Simulation summary

crystal, symmetry, case, theory, remark, result, lab value
Ti2TaB6, "P6/mmm, hexagonal", -, MS2, -, computed band gap Eg 0.0 eV, -
Ba2SrO3, "Immm, orthorhombic", -, PBEsol, -, low-frequency dielectric constant 54, -
3R-MoSe2, R3m, -0.75% uniaxial strain along [11-20], r2SCAN+rVV10, -, "computed direct gap Eg,dir 1.590 eV", unstrained MoSe2 (P63/mmc): smallest direct gap = 1.54 eV (spectroscopic ellipsometry)
Hg2Be2SSe3, "P3m1, trigonal", -, GW (G0W0@HSE06), -, "computed direct gap Eg,dir 1.106 eV", -
PtGe, "P213, cubic", -, PET-OMAD-S (machine-learned potential), -, mean atomic volume 16 Å³ per atom, PtGe (Pnma): volume = 16.14 Å³/atom (diffraction)
Sr4Br3Cl5, Pm, -, TM, -, SrBr2–SrCl2 mixing energy (Pnma endmembers as reference) 9.420 meV per atom, -
Cs2Na2Mg4As3P, I4mm, at 4 GPa, r2SCAN, -, lattice parameter along the a axis 6.124 Å; c 16.06 Å; theoretical density 3.665 g/cm³; ⟨dNN⟩ 2.836 Å; minimum first-shell coordination distance d_min of Na 3.172 Å; maximum distance from Na to its first-shell neighbors 3.223 Å, -
PdNi2Zn, P4/mmm, -, r2SCAN, doubtful, mean carrier speed at the Fermi energy 3.620 10⁵ m/s, -
Sc6Ru2LiAg3, "I4mm, tetragonal", -, r2SCAN, -, mean atomic volume 19 Å³ per atom, -
B2AsSb, P-4m2, +1.5% shear strain between [100] and [001], GW (G0W0@HSE06), -, computed band gap Eg 1.5 eV, -
Co2Ga2Ge, "P-3m1, trigonal", -, HSE06, without LO-TO splitting, maximum zone-center phonon frequency (no LO-TO splitting) 280 1/cm, -
BaMnGa2Ge, "P4/mmm, tetragonal", -, HSE06, -, "elastic modulus C33 234.7 GPa; elastic modulus C44 43.41 GPa; Poisson's ratio (Hill) 0.209; speed of sound (longitudinal, polycrystalline) 5.016 km/s; shear sound speed (polycrystalline) 3.041 km/s; θD from elastic constants 366.0 K", -
HfPt2Ga, "P63/mmc, hexagonal", -, HISS, -, mean atomic volume 17 Å³ per atom, -
YVO4, I41/amd, -, r2SCAN, -, mean atomic volume 13 Å³ per atom, volume = 13.28 Å³/atom (diffraction)
Ga3AlP2Sb2, R3m, on the lattice of Ga3AlP2As2, SG4, -, mean density of states in a window of roughly ±0.2 eV centred on EF 0.097 states/eV per atom, -
Ti2S, "P-3m1, trigonal", in the unit cell of Zr2S, r2SCAN+SOC, -, mean density of states in a window of roughly ±0.2 eV centred on EF 0.623 states/eV per atom, -